crystal & symmetry & system & functional & remark & result & observed \\
\hline
H2CdO2 & P-3m1 & -0.5% uniaxial strain along [0001] & MACE-MPA-0+D3(BJ) (machine-learned potential) & - & volume 10.1 Å³/atom & unstrained H2CdO2 (Cm): volume 9.85 Å³/atom (diffraction) \\
Cd7 S5 Se2 & I$\bar{4}$m2, #119 & strained +2.25% in shear between [001] and [110] & LDA & - & hole mass (harmonic mean over directions) 0.199 m_e & - \\
Ge1 O8 Si2 Sn1 & Imm2, #44 & biaxially strained by -1% in the (001) plane & PBEsol & - & longest distance from O to its first shell of neighbours 2.016 Å; strain normal to the (001) plane 0.599 % & - \\
spinel Sn$_3$N$_4$ & Fd$\bar{3}$m, #227 & - & PBEsol & doubtful & elastic constant C11 263.5 GPa; elastic constant C12 133.1 GPa; Poisson's ratio (Hill average) 0.265; longitudinal speed of sound in a polycrystal 6.448 km/s & - \\
LiPdAl2 & Fm-3m & at 5 GPa & PBEsol & - & elastic constant C44 112.8 GPa; Poisson's ratio (Hill average) 0.285; longitudinal speed of sound in a polycrystal 6.585 km/s; transverse speed of sound in a polycrystal 3.610 km/s; elastic Debye temperature 504.9 K & - \\
Li2TaNbO6 & R3 & - & PBEsol & - & hole mass (harmonic mean over directions) 2.086 m_e & - \\
Al3 Ga1 O6 & Cm, #8 & biaxially strained by +2% in the (100) plane & PBE & - & lattice constant a 11.88 Å; lattice constant b 3.044 Å; lattice constant c 5.836 Å; density 4.011 g/cm³; mean distance to the nearest neighbour 1.822 Å; shortest distance from Ga to its first shell of neighbours 1.956 Å & - \\
Co3 Pd1 Si8 & Pmmm, #47 & - & GFN1-xTB (tight binding) & - & shear modulus (Hill average) 30.39 GPa; Young's modulus (Hill average) 85.23 GPa & - \\
Bi1 In2 Ni6 Sb1 & Pmm2, #25 & biaxially strained by -0.5% in the (100) plane & PET-OMat-S (machine-learned potential) & - & volume 16.2 Å³/atom & - \\
Ho1 Os2 Sn2 & I4/mmm, #139 & - & MACE-MPA-0 (machine-learned potential) & - & shear modulus (Hill average) 35.60 GPa; Young's modulus (Hill average) 98.42 GPa; elastic constant C11 153.3 GPa; elastic constant C12 113.6 GPa; elastic constant C13 133.5 GPa; elastic constant C33 236.8 GPa & - \\
Hf2ZrTiSe8 & P-3m1 & +2.4% biaxial strain in the (0001) plane & rev-vdW-DF2 & - & volume 25.1 Å³/atom & - \\
GaAlSb2 & C2/m & +1% biaxial strain in the (001) plane & r2SCAN & - & lattice constant a 6.644 Å; lattice constant b 5.059 Å; lattice constant c 6.492 Å; density 6.009 g/cm³; mean distance to the nearest neighbour 2.842 Å; shortest distance from Sb to its first shell of neighbours 2.820 Å & - \\